Simulation summary

Compound; Symmetry; Case; expt.; Theory; Remark; Mean atomic volume [Å^3/atom]
cubic Rh2CdSn; Fm-3m; at p = 5 GPa; -; vdW-DF2; -; 17.8
B2 CoFe; -; -; volume = 11.66 Å³/atom (diffraction); PBEsol; -; 11.0
orthorhombic NbWMo2S8; Imm2; -0.5% (010) biaxial strain; -; r2SCAN+D3(BJ); -; 18.1
rhombohedral AlB2N3; R32; -; -; rVV10; -; 10.5
cubic Tl2SnCl6 (thallium hexachlorostannate); Fm-3m; +1.6% (110) biaxial strain; unstrained Tl2SnCl6 (Fm-3m): volume = 27.53 Å³/atom (diffraction); r²SCAN; -; 28.6
delafossite copper indium oxide; -; +1.5% (11-20) biaxial strain; unstrained CuInO2 (R-3m): volume = 13.60 Å³/atom (diffraction); PET-OMAD-S (machine-learned potential); -; 13.8
tetragonal Ba3HfSn2O9; P4/mmm; +1% uniaxial deformation along [110]; -; PBEsol; -; 14.2
β-stannous selenide; Cmcm; -3% uniaxial deformation along [100]; unstrained SnSe (Fm-3m): volume = 27.27 Å³/atom (diffraction); LDA; -; 25.2
tetragonal Cu2FeGeS4; I-42m; -0.8% uniaxial deformation along [001]; unstrained Cu2FeGeS4 (I-42m): volume = 18.63 Å³/atom (diffraction); PBE; not the ground state; 18.7
wurtzite ZnSe; P63mc; -; volume = 22.39 Å³/atom (diffraction); PBE; -; 23.8
tetragonal RbAgCuBr4; P4_2/mmc; -; -; RPBE; -; 37.4
CsLiTe2; P63/mmc; -; -; MACE-MPA-0 (machine-learned potential); -; 42.4
rhombohedral Os2CdZn4Ga; R-3m; at p = 16 GPa; -; LDA; -; 12.8
tetragonal Cs2LiAlI6; P4/mmm; -; -; WC; -; 37.2
orthorhombic CrFeNi2; Pmmm; +1.6% (001) biaxial strain; -; PBE; -; 11.6
L11 PdPt; -; -; -; LAK; -; 16.1
trigonal Ge2Ga2Se5; P-3m1; -; -; LDA; -; 20.7
antiferrodistortive strontium titanium trioxide; -; -; volume = 11.84 Å³/atom (diffraction); revTPSS; -; 12.1
cubic CuCo2P2I2; F-43m; -; -; MACE-MPA-0 (machine-learned potential); -; 21.1
trigonal GaAl2PAs2; P3m1; at p = 1.5 GPa; -; GFN1-xTB (tight binding); -; 21.6
orthorhombic SrMgF4 (strontium magnesium tetrafluoride); Cmc2_1; +2% (001) biaxial strain; unstrained SrMgF4 (P21): volume = 13.31 Å³/atom (298 K, diffraction); PBE; -; 14.2
trigonal ordered Sn0.5Si0.5O2; P-3m1; -; -; rigid-ion Morse (force field); -; 22.3
rhombohedral Cd4ZnSe4Te; R3m; +2% uniaxial deformation along [0001]; -; PBE; -; 30.0
rhombohedral Li2Co3NbO8; R-3m; -; -; MACE-MPA-0 (machine-learned potential); -; 10.2